Calculated properties

Compound & Space group & Method & Result & lab value \\
\hline
Bi2SnS5 & Pbam & DFT-HSE06 & calculated minimum direct band gap 0.72 eV & - \\
NbHTe2 & P63/mmc & DFT-HSE06 & calculated minimum direct band gap 2.14 eV & - \\
NaGaTe2 & I4/mcm, No. 140 & DFT-HSE06 & calculated minimum direct band gap 1.04 eV & - \\
RbCuBr2 & I4/mcm, No. 140 & DFT-HSE06 & calculated minimum direct band gap 4.27 eV & - \\
boron nitride & Fmm2, No. 42 & DFT-HSE06 & calculated minimum direct band gap 5.88 eV & BN (hexagonal (h-BN), P63/mmc): smallest direct gap 6.45 eV (film, doped, 300 K, photocurrent excitation spectroscopy) \\
sodium manganese trifluoride & P1, No. 1 & DFT-HSE06 & calculated minimum direct band gap 4.53 eV; calculated density 3.34 g cm⁻³ & NaMnF3 (Pnma): density 3.492 g/cm³ (X-ray density) \\
RbSbTe2 & R-3m, No. 166 & DFT-HSE06 & calculated minimum direct band gap 1.63 eV & - \\
CuCr2Se3Br & Ima2 & DFT-r2SCAN & calculated minimum direct band gap 0.79 eV & - \\